Simulation summary

According to HSEsol, CrHf4NbN6 (space group P-3m1) (+1.2% uniaxial strain along [0001]) has a theoretical band gap Eg of 0.00 eV.

According to DFT-PBE, Hf3O16Ti2Zr3 (space group C2) (under biaxial strain of -1% in the (010) plane) has a longest Ti–neighbour distance in the first coordination sphere of 1.925 Å and an out-of-plane strain normal to (010) of 0.700 %.

According to DFT (r2SCAN), Cs2RbV2F9 (space group P63/mmc) has a largest atomic spin magnetic moment of 1.840 Bohr magnetons.

According to PET-OMat-S (machine-learned potential), As2Ga3P (space group P3m1) has a bulk modulus K of 64 GPa.

According to MACE-MPA-0 (machine-learned potential), KFeF3 (space group Pm-3m) (remark: not the ground state) has a mean atomic volume of 15.0 Å^3/atom. Experimentally, it has a volume of 13.98 Å³/atom (diffraction).

At the PBE+D3(BJ) level, SiS2-type BeI2 shows a mean atomic volume of 33.4 Å^3/atom. In the lab, it shows a volume of 34.29 Å³/atom (diffraction).

At the DFT-PBEsol level, O6Pb2SnTi (space group Pmm2) shows a theoretical direct band gap of 2.114 eV.

According to DFT-PBEsol, wurtzite GaN (space group P63mc) (+3% biaxial strain in the (0001) plane) has a lowest q = 0 optical phonon frequency ν_opt (minus sign if imaginary) of 139.6 cm⁻¹, an average high-frequency dielectric constant of 6.138 and a long-wavelength index of refraction (isotropic average) of 2.478. As measured, unstrained GaN (P63mc) has an electronic permittivity of 5.5. As measured, unstrained GaN (hexagonal, P63mc) has a refractive index of 2.4.

According to DFT-PBEsol, Fe3Mn2 (space group Fmmm) (ε_[010] = +2.4%, uniaxial) has a longest Mn–neighbour distance in the first coordination sphere of 2.427 Å and a mean strain normal to the load axis of -0.643 %.

At the PET-OMat-S (machine-learned potential) level, PSbScTa (space group P-6m2) (ε_[1-100] = -2.4%, uniaxial) shows an energy relative to the unstrained structure of 2.516 meV per atom and a uniaxial stress (tension positive) of -1.654 GPa.

At the DFT (r2SCAN) level, C4SSeTe2Tl8 (space group R3m) (+2% equibiaxial strain in (11-20), other strain components zero) (remark: doubtful) shows an energy relative to the unstrained structure of 5.889 meV per atom.

According to PET-MAD-S 1.6+D3(BJ) (machine-learned potential), P-AuBr (ε_[100] = -0.75%, uniaxial) has a mean atomic volume of 27.3 Å^3/atom. Experiment gives unstrained AuBr (P42/ncm) a volume of 28.02 Å³/atom (diffraction).

According to PET-OMAD-S+D3(BJ) (machine-learned potential), HfSiC2 (space group R3m) has an elastic stiffness c44 of 19.60 GPa and a Poisson's ratio (Hill) of 0.359.

At the WC level, CuIn (space group Pm-3m) shows a N(E) within ~0.2 eV of EF of 0.402 states/eV per atom.

According to MACE-MPA-0 (machine-learned potential), ordered Si0.75Sn0.25 (space group P-4m2) (under biaxial strain of +0.8% in the (001) plane) has a lowest q = 0 optical phonon frequency ν_opt (minus sign if imaginary) of 110.9 cm⁻¹.

According to MACE-MPA-0 (machine-learned potential), ordered Sn0.2Si0.8 (space group Cm) (under biaxial strain of +2.4% in the (001) plane) has an energy relative to the unstrained structure of 11.62 meV per atom and an average in-plane stress (tensile positive) of 3.272 GPa.